DFT results

Compound  Symmetry  System  Functional  Remark  Computed smallest direct gap [eV]  experimental value
R-niobium pentoxide  C2/m, monoclinic  -  GGA-PBEsol  -  2.862  Nb2O5 (orthorhombic, Pbam): band gap 3.5 eV
hafnium oxide  P42/mnm, tetragonal  fixed TiO2 cell  HSE  -  5.895  unstrained HfO2 (monoclinic, P21/c): smallest direct gap 5.61 eV (powder, 300 K, diffuse reflectance)
MgZnSe2  P3m1  -  DFT-LDA  -  1.310  -
SnSi5C6  Cm, monoclinic  ε_biax = -3.6% in the (001) plane, all other strains zero  optB86b-vdW  -  2.624  -
W2AlLiO8  P2, monoclinic  -  HSE06@PBE  -  4.980  -
zinc metasilicate  Ibam, orthorhombic  uniaxially strained by +0.75% along [100]  HSE06@PBE  -  5.613  -
KCsTeCl6  F-43m, cubic  +4.5% (111) biaxial strain  vdW-DF-C09  -  2.369  -
ordered Ga0.6Al0.4N  R3m, rhombohedral  ε_biax = +1.5% in the (0001) plane, all other strains zero  HSE  -  3.462  Ga0.6Al0.4N (alloy, wurtzite, P63mc): band gap 4.22 eV (film, 295 K, optical transmission)
Ga2PCl  P-6m2, hexagonal  -  rev-vdW-DF2  -  0.891  -
ScGaAl2N4  Pm  +1.6% biaxial strain in the (001) plane  HSE  -  4.394  -
CdZn2O3  Cm  +1.5% uniaxial strain along [100]  DFT-LDA  doubtful: the gap is so narrow that the bands may be crossed or inverted  0.144  -
InLiCs2Cl6  Fm-3m, cubic  -  HSE03  -  3.876  -
Ga4Br7  R-3m  -  HSE06@PBE  -  2.914  -
ordered WS1.25Se0.75  Pm, monoclinic  Pm configuration, 45% heteroatomic pairs  HSE  -  1.771  -
TiSn3S7Se  P3m1  -1.5% uniaxial strain along [11-20]  HSE  -  0.876  -
HfS2  P42/nmc  -  HSE06@PBE  -  1.737  -
In2SeS  P-6m2  +2% biaxial strain in the (0001) plane  GW (G₀W₀@PBE)  -  0.731  -
Al2GaNP2  I-4m2, tetragonal  fixed InAl2NP2 cell  PBE+D3  -  0.318  -
Mo2SSe3  P3m1  -  GFN1-xTB (tight binding)  doubtful: it relaxed to a cell whose proportions differ from the given one's by over 8%  0.922  -
PtHfS2Se2  -  sheet  GGA-PBE  -  0.816  -
Ga2In4P3Sb3  Cm, monoclinic  -0.8% (001) biaxial strain  LAK  doubtful: the gap is so narrow that the bands may be crossed or inverted  0.137  -
In2Al3As3Sb2  Cm, monoclinic  -  r²SCAN  -  1.096  -
iron arsenic sulfide  P21/c, monoclinic  -  DFT-LDA  doubtful  0.929  band gap 0.78 eV
Sn2MgO3  Cmc21, orthorhombic  -  HSE06@PBE  -  3.169  -
quartz (silica)  P3121, trigonal  +2% axial strain along [0001] at fixed cross-section  PBE0@PBE  -  8.678  unstrained SiO2 (P42/mnm): optical gap 8.75 eV (single crystal, 290 K, optical absorption threshold)
MoWSTe3  P3m1, trigonal  -2% (0001) biaxial strain  DFT-LDA  -  0.604  -
ordered AlP0.5As0.5  P-4m2, tetragonal  -1.2% (001) biaxial strain  HSE06@PBE  -  2.193  -
MoWSSe3  P3m1, trigonal  uniaxially strained by +2% along [11-20]  B3LYP  -  1.770  -
ZrHf2S4Se2  -  sheet  HSE06@PBE  -  2.018  -
In3GaSe3S  P3m1  +1.5% biaxial strain in the (0001) plane  HSE06@PBE  -  0.820  -
orthorhombic perovskite barium titanate  -  -  GW (G₀W₀@PBE)  -  4.037  BaTiO3 (tetragonal, P4mm): smallest direct gap 3.13 eV (single crystal, 298 K, from k^2 extrapolation, optical absorption edge)
ordered Sn0.25Ge0.75S  Pm, monoclinic  -  rSCAN  -  1.390  Sn0.25Ge0.75S (Pnma): smallest direct gap 1.43 eV (nanostructure, diffuse reflectance)